Calculated properties

HSE06 run on hexagonal CGaW2 (P63/mmc), at 4.5 GPa finished: density of states N(E) averaged over approximately EF ± 0.2 eV = 0.405 states/eV per atom
HSE06 run on Ru2W3CN4 (P3m1) finished: theoretical band gap = 0.00 eV
r²SCAN+D3(BJ)-ATM run on monoclinic Cs3La3S5Te (Cm) finished: theoretical band gap = 2.80 eV
PET-OMAD-S (machine-learned potential) run on orthorhombic Al3Ru6TaZr2 (Cmmm), on the lattice of Zr2TaRu6In3 (remark: without LO-TO splitting) finished: highest-frequency Γ mode without LO–TO splitting = 310 cm⁻¹
PET-OMat-S (machine-learned potential) run on Cr2SnGe3 (Amm2) finished: bulk modulus = 140 GPa
PBEsol run on Na2CaSiSe4 (I-42m) (remark: without LO-TO splitting) finished: highest-frequency Γ mode without LO–TO splitting = 396 cm⁻¹
r2SCAN run on Ti3VC2N2 (P4mm) finished: density of states N(E) averaged over approximately EF ± 0.2 eV = 0.355 states/eV per atom
PBEsol run on tetragonal PtW2 (I4/mcm) finished: density of states N(E) averaged over approximately EF ± 0.2 eV = 0.643 states/eV per atom, Hill-averaged shear modulus GH = 83.10 GPa, Young's modulus (Voigt–Reuss–Hill average) = 228.4 GPa, elastic constant C11 = 430.0 GPa, elastic constant C12 = 297.2 GPa, elastic constant C13 = 167.7 GPa
HSE06 run on Cd5Se3Te2 (R3m), -1.5% uniaxial strain along [0001] (remark: without LO-TO splitting) finished: highest-frequency Γ mode without LO–TO splitting = 196 cm⁻¹
LDA run on monoclinic GaIn3S3Te (Pm), +0.5% biaxial strain in the (001) plane (remark: doubtful: it relaxed to a cell whose proportions differ from the given one's by over 8%) finished: total energy per atom referenced to zero strain = 0.205 meV atom⁻¹, mean in-plane stress (negative in compression) = 0.367 GPa
r²SCAN+D3(BJ)+SOC run on monoclinic SiZr (P21/m) finished: V/N = 17.4 Å³ per atom [measured: SiZr (Cmcm): volume 17.49 Å³/atom (diffraction)]
rVV10 run on rhombohedral GeSb2Te4 (R3m), -1% biaxial strain in the (0001) plane finished: total energy per atom referenced to zero strain = 1.467 meV atom⁻¹, mean in-plane stress (negative in compression) = -0.711 GPa
PET-MAD-S 1.6 (machine-learned potential) run on Fr2K2OI2 (I4/mmm) finished: elastic constant C11 = 16.77 GPa, elastic constant C12 = 12.81 GPa, elastic constant C13 = 3.62 GPa, elastic constant C33 = 9.57 GPa, elastic constant C44 = -6.90 GPa
DD-RSH-CAM run on trigonal CoIO6Sr (P312) finished: theoretical band gap = 6.77 eV
r2SCAN run on tetragonal Au4La5Li2Y (I4mm) (remark: without LO-TO splitting) finished: highest-frequency Γ mode without LO–TO splitting = 289 cm⁻¹
PET-OMat-S+D3(BJ) (machine-learned potential) run on ceria (CeO2), +2% biaxial strain in the (001) plane finished: total energy per atom referenced to zero strain = 12.35 meV atom⁻¹, mean in-plane stress (negative in compression) = 7.244 GPa
mBEEF run on monoclinic LuO7Si2Y (C2) (remark: doubtful) finished: hole conductivity effective mass (directional harmonic mean) = 2.719 m₀
LDA (VWN) run on monoclinic NbS4Sn (P2/m) finished: density of states N(E) averaged over approximately EF ± 0.4 eV = 0.367 states/eV per atom
MACE-MPA-0 (machine-learned potential) run on Cs4KRb3Te4 (P-43m) finished: E_f = -1.03 eV per atom
HSE06 run on NiCu2 (I4/mmm), -0.8% uniaxial strain along [110] finished: theoretical band gap = 0.00 eV
MACE-MPA-0 (machine-learned potential) run on tetragonal CuRhZn4 (I4/mmm) finished: E_f = -0.21 eV per atom
PBEsol run on tetragonal AuCu4 (I4/m) finished: lowest ω_opt(Γ) (< 0 if imaginary) = 122.1 cm⁻¹
PBEsol run on trigonal SSe2Sr3 (P-3m1), at 2 GPa finished: theoretical lowest direct bandgap = 2.526 eV
r²SCAN+rVV10 run on Cu2Ag5 (C2/m) finished: E_f = 0.09 eV per atom
r2SCAN run on hexagonal Cu3Sn (P63/mmc), +2% biaxial strain in the (0001) plane finished: density of states N(E) averaged over approximately EF ± 0.2 eV = 0.277 states/eV per atom, mean in-plane stress (negative in compression) = 3.044 GPa
r2SCAN run on rhombohedral BNb2 (R-3m) (remark: without LO-TO splitting) finished: highest-frequency Γ mode without LO–TO splitting = 871 cm⁻¹
vdW-DF3-opt2 run on CdIn5 (P4/mmm) finished: E_f = 0.01 eV per atom
vdW-DF-cx run on orthorhombic GeSiVW (Pmm2) (remark: doubtful: it includes the strain energy of another functional's geometry) finished: E_f = -0.09 eV per atom
PBEsol run on Y3Sb2S (P-3m1) finished: in-plane ρλ product = 22.76 10⁻¹⁶ Ω m², ρλ product along [001] = 48.34 10⁻¹⁶ Ω m², Poisson's ratio νH in the Hill approximation = 0.253, longitudinal wave speed cL in a polycrystal = 4.768 km/s, polycrystalline transverse sound velocity = 2.742 km/s, elastic Debye temperature θD = 307.1 K
r2SCAN run on monoclinic Sb2Sn2Te5 (Cm) finished: lowest ω_opt(Γ) (< 0 if imaginary) = 18.05 cm⁻¹
GAM run on ScRuNiGa (F-43m) finished: V/N = 14.6 Å³ per atom
r2SCAN run on Ti4InSnC2 (P-6m2), on the lattice of Ti4InAlC2 finished: phonon-limited basal-plane resistivity at room temperature = 13.09 micro-ohm cm, ρc (phonon-limited, 300 K) = 39.62 micro-ohm cm, electron-phonon interaction constant lambda = 0.210, electron mean free path λ (300 K) = 10.86 nm